Simulation summary

ordered Mg₀.₂Hg₀.₈S₀.₂Te₀.₈ in Imm2, -1% uniaxial strain along [001]
functional: N12
calculated bandgap energy: 0.00 eV

YCu₃P in I4mm, on the lattice of YRh3P
functional: DFT-HSE06
calculated bandgap energy: 0.00 eV

YAl₂Ge₂ in P-3m1
functional: DFT-PBEsol
cell volume per atom: 20.3 A^3/atom
experimental value: volume 20.52 Å³/atom (diffraction)

ZnIn3SbTe4 in P1
functional: DFT-r2SCAN
remark: without LO-TO splitting
highest phonon wavenumber at q = 0 (without LO–TO splitting): 184 cm^-1

Fe5Co3 in R32
functional: DFT-r2SCAN
electronic density of states near the Fermi level (within about 0.2 eV): 0.340 states/eV per atom
spin polarisation near the Fermi level: -26.39 %
maximum local spin moment: 2.897 Bohr magnetons

BaSiF6 in R-3m
functional: DFT-HSE06
cell volume per atom: 13.3 A^3/atom
experimental value: volume 13.08 Å³/atom (diffraction)

Ca₃P₂O₈ in C2/m
functional: DFT-r2SCAN
mass density: 3.480 g/cm^3
avg. NN distance rNN: 1.714 Å
unit-cell edge length a: 9.084 Å
unit-cell parameter b: 5.245 Å
c: 6.911 Å
lattice angle β of the conventional cell: 116.0 degrees
experimental value: Ca3P2O8 (whitlockite, R3c): density 3.14 g/cm³ (298 K)

Sn₃Pt₂S₈Se₂ in P3m1
functional: r²SCAN+D3(BJ)
remark: without LO-TO splitting
highest phonon wavenumber at q = 0 (without LO–TO splitting): 364 cm^-1

YTa₂Ru₃ in P4/mmm
functional: PBEsol+SOC
electronic density of states near the Fermi level (within about 0.2 eV): 0.740 states/eV per atom

Ra3SrSe4 in Cmmm
functional: DD-RSH-CAM
calculated lowest direct band-gap energy E_dir: 3.683 eV

AgCuAl₂O₄ in P-6m2, -0.5% biaxial strain in the (0001) plane
functional: r²SCAN0
calculated bandgap energy: 3.34 eV

CaAgSeCl in R-3m, +3% biaxial strain in the (0001) plane
functional: revPBE0
calculated bandgap energy: 3.35 eV